Calculations on GaAlSb2 (P3m1) with MS2 yield a theoretical Eg^dir of 0.497 eV.

Calculations on LuInSi2O7 (C2) with DFT (PBE) yield a theoretical E_gap of 3.34 eV.

With DFT (PBE), we obtain for VWN₂ (P4/mmm) a V/N of 9.7 Å3/atom.

With PET-OMAD-S (machine-learned potential), we obtain for kesterite Cu₂ZnSnSe₄ (uniaxially strained by +2% along [110], zero transverse strain) a strain energy of 2.793 meV per atom and an applied uniaxial stress (σ > 0 for tension) of 1.950 GPa.

With DFT-LDA, we obtain for ordered Ge₀.₂Si₀.₈C (R3m) a lattice parameter a of 3.097 Å, a lattice constant c of 37.94 Å, a crystal density of 3.874 g/cm3 and a mean distance to the closest neighbouring atom of 1.883 Å.

Calculations on W3Mo4 (R3m) (+0.75% uniaxial strain along [0001]) with PET-OMAD-S (machine-learned potential) yield a strain energy of 0.718 meV per atom and an applied uniaxial stress (σ > 0 for tension) of 1.904 GPa.

Calculations on InGaSe3 (R-3) with r2SCAN meta-GGA (remark: doubtful) yield a density of states within about 0.2 eV of the Fermi energy of 0.014 states/eV per atom.

Calculations on ZrTi2MoSi8 (C222) (-3.6% uniaxial strain along [001]) with rev-vdW-DF2 yield a density of states within about 0.4 eV of the Fermi energy of 0.363 states/eV per atom.

Calculations on SrTiO₃ (Amm2) (uniaxially strained by +3% along [001], zero transverse strain) with r2SCAN meta-GGA yield a theoretical E_gap of 2.37 eV. Measurements on unstrained SrTiO3 (Pm-3m) find a band gap of 3.2 eV (bulk).

Calculations on dhcp Al (P63/mmc) (+3% biaxial strain in the (0001) plane, other dimensions held) with r2SCAN meta-GGA (remark: without LO-TO splitting) yield an ω_max(Γ) of 322 cm⁻¹.

Calculations on Sc4In2AlN7 (R3m) (-0.75% uniaxial strain along [0001]) with DFT (PBE) yield a strain energy of 0.781 meV per atom and an applied uniaxial stress (σ > 0 for tension) of -2.697 GPa.

Calculations on NbMo₃Se₈ (Imm2) with PBE+D3(BJ) yield a crystal density of 7.017 g/cm3, a mean distance to the closest neighbouring atom of 2.538 Å, a lattice parameter a of 3.318 Å, a lattice constant b of 25.14 Å, a lattice constant c of 5.747 Å and a mean distance between the niobium site and the 6 closest atoms of 2.567 Å.

Calculations on a 2D sheet of TiGeS₂Se₂ (in the SnGeS₂Se₂ lattice) with DFT (PBE) (remark: doubtful) yield a density of states within about 0.2 eV of the Fermi energy of 0.307 states/eV per atom.

With DFT (PBE), we obtain for TiFe₃O₆ (R3) a V/N of 10.4 Å3/atom.

Calculations on ordered InCl₀.₅Br₀.₅ (P4/mmm) with DFT (PBE) (remark: without LO-TO splitting) yield an ω_max(Γ) of 126 cm⁻¹.

Calculations on GeBiGaTe₄ (R3m) (under biaxial strain of +2% in the (0001) plane, other dimensions fixed) with rev-vdW-DF2 (remark: doubtful) yield a density of states within about 0.2 eV of the Fermi energy of 0.261 states/eV per atom.

With LAK, we obtain for BAlNSb (Pmm2) (12 GPa) a density of states within about 0.2 eV of the Fermi energy of 0.189 states/eV per atom and a ⟨vF⟩ of 8.309 10⁵ m/s.

Calculations on LaCo₅ (Cccm) (uniaxial strain ε = -2.4% along [010]) with DFT-LDA yield a V/N of 13.1 Å3/atom. Experimentally, unstrained LaCo5 (P6/mmm) has a volume of 14.96 Å³/atom (diffraction).

Calculations on ordered MoS₁.₅Te₀.₅ (P3m1) (-3% (0001) biaxial strain) with r2SCAN+D3(BJ) yield a theoretical E_gap of 0.76 eV.

Calculations on β-quartz GeO₂ (P6₂22) with DFT-LDA yield a theoretical Eg^dir of 3.602 eV. When GeO2 (rutile, P42/mnm) is measured, the band gap is 4.68 eV.

With r2SCAN meta-GGA, we obtain for Sb₂IrCoO₆ (P4mm) a magnetic moment per atom of 0.38 μB per atom.

Calculations on NaLiMn4S8 (F-43m) with PET-OMat-S (machine-learned potential) yield a V/N of 18.6 Å3/atom.

With PBE+D3(BJ), we obtain for beta-InSe (under biaxial strain of +1.6% in the (0001) plane, other dimensions fixed) a wavenumber of the lowest-lying optical phonon at the Brillouin zone centre (negative if imaginary) of 14.42 cm⁻¹.

With r2SCAN meta-GGA, we obtain for ordered Cd₀.₅Zn₀.₅Se (P4̄m2) (remark: doubtful: it includes the strain energy of another functional's geometry) an E − E(R3m) of -12.97 meV per atom.

With MACE-MPA-0 (machine-learned potential), we obtain for Zn₃TeO₆ (R3) a wavenumber of the lowest-lying optical phonon at the Brillouin zone centre (negative if imaginary) of 94.08 cm⁻¹.

Calculations on ordered In₀.₃₇₅Al₀.₆₂₅N (P3m1) (uniaxial strain ε = +1.5% along [0001]) with DFT (PBEsol) yield a lattice parameter a of 3.248 Å, a lattice constant c of 21.65 Å, a crystal density of 4.964 g/cm3, a mean distance to the closest neighbouring atom of 1.950 Å, a shortest In–neighbor distance in the first coordination shell of 2.084 Å and a distance from In to its farthest first-shell neighbor of 2.203 Å.

Calculations on a 2D sheet of TiSeTe with r2SCAN+D3(BJ)-ATM yield a density of states within about 0.2 eV of the Fermi energy of 0.331 states/eV per atom.

With Stillinger-Weber (force field), we obtain for ordered Cd₀.₇₅Zn₀.₂₅S (P4̄3m) (in the Cd₃ZnSe₄ lattice) a polycrystalline longitudinal elastic wave velocity vl of 4.806 km/s, a shear sound speed (polycrystalline) of 2.945 km/s and a Debye temperature derived from elastic moduli of 325.1 K.

With rigid-ion Morse (force field), we obtain for cubic perovskite BaSnO₃ (uniaxial strain ε = -1.5% along [001]) a strain energy of 2.234 meV per atom and an applied uniaxial stress (σ > 0 for tension) of -3.463 GPa.

Calculations on LaCuAl₃ (I4mm) with RPBE (remark: doubtful: it includes the strain energy of another functional's geometry) yield a ΔHf of -0.49 eV per atom.

Calculations on Pd₃Nb₂S₈ (Pbam) with PBE0@PBE yield a theoretical E_gap of 2.01 eV.

Calculations on LiSrNb₂O₆ (Cmmm) with LAK (remark: doubtful: it includes the strain energy of another functional's geometry) yield a ΔHf of -2.98 eV per atom.